Crystal & Space group & System & experiment & Theory & Remark & Result \\
\hline
Ca₅Ir₃O₁₂ (10-10) surface & P-62m & - & - & RPBE & - & RPBE adsorption energy of H -1.33 eV \\
CaTi₂F₁₀ (10-2) surface & C2/m & - & - & r2SCAN & - & surface energy γ 0.22 J m⁻² \\
TaVC₂ & R-3m & - & - & r2SCAN & - & crystallographic density Dx 10.49 g/cm^3; total density of states (TDOS) at EF 0.353 per eV per atom \\
LaBiOSe₂ & P4/nmm & - & - & HSE06 & - & calculated smallest direct band-gap energy Eg,dir 1.07 eV; calculated electronic band gap Eg with SOC included 0.48 eV \\
CdZn₇Ni₈O₁₆ & R-3m & - & - & r2SCAN+U & - & B0 198 GPa \\
titanium orthosilicate & F-43m & nitrogen interstitial & - & r2SCAN & - & ΔM_tot of the cell on adding one N atom 1 μB \\
Au₇ZnAl₂ & I4/mmm & - & - & r2SCAN & - & crystallographic density Dx 14.05 g/cm^3; formation energy with respect to competing phases 21 meV/atom; cohesive energy (E_coh) 3.49 eV/atom; total density of states (TDOS) at EF 0.30 per eV per atom \\
CsUVO₆ & P2₁/c & - & - & r2SCAN & - & formation energy of a surface O vacancy 4.00 eV \\
LaMnGe₂ & P2₁/m & elements: metals & - & r2SCAN & - & lowest antisite pair formation energy 1.08 eV \\
SiTe & Cmc21 & - & - & r2SCAN+rVV10 & - & crystallographic density Dx 4.50 g/cm^3; formation energy with respect to competing phases 59 meV/atom; cohesive energy (E_coh) 3.67 eV/atom \\
Cu4CdGe2S7 & Cc & - & - & r2SCAN & - & ΔEf -0.46 eV/atom \\
Fe₅Si₂B & I4/mcm & - & - & r2SCAN & - & volume per atom 10.5 Å³ per atom \\
Fe₈Ga (10-10) surface & R-3 & - & - & r2SCAN & - & surface energy γ 2.33 J m⁻² \\
Ti16Ge24Si8F & P1 & no spin & - & r2SCAN & - & crystallographic density Dx 6.07 g/cm^3; cohesive energy (E_coh) 4.63 eV/atom; total density of states (TDOS) at EF 0.329 per eV per atom \\
Heusler ScNi₂Ga & - & - & - & r2SCAN+rVV10 & - & ΔEf -0.57 eV/atom \\
Ba₇VO₂(O₂)₇ & Cm & - & - & PBE0 & the magnetic order is undecided & maximum local magnetic moment 0.69 μB; saturation magnetisation μ_0M_s 0.03 T; lowest energy among non-FM spin configurations, referenced to FM 0.0 meV per magnetic atom \\
Ta₅N₆ (10-12) surface & P6₃/mcm & - & - & PBEsol & - & surface energy γ 2.21 J m⁻² \\
Sr₄Zr₄O₁₁ & Pm & - & - & r2SCANh & - & ΔEf -3.43 eV/atom \\
HfAu₂Zn & Fm-3m & neutral vacancy on the zinc sublattice, at the Zn-rich extreme & - & r2SCAN & - & formation enthalpy 1.27 eV \\
MoRu₃P₂ (112) surface & Pmn2₁ & - & - & r2SCAN & - & surface energy γ 2.22 J m⁻² \\
Rb2Nb3Cl9 & C2/m & - & - & r2SCAN & - & crystallographic density Dx 3.28 g/cm^3; formation energy with respect to competing phases -36 meV/atom; cohesive energy (E_coh) 4.10 eV/atom \\
C₄S₂F₁₂ (10-3) surface & P2₁/c & - & - & r2SCAN+rVV10 & - & surface energy γ 0.14 J m⁻² \\
BaAu2Ga2 & Pnma & - & - & r2SCAN & - & lowest antisite pair formation energy 0.25 eV \\
double perovskite strontium iron tungstate & - & - & volume 12.57 Å³/atom (diffraction) & HSE06 & - & volume per atom 12.6 Å³ per atom \\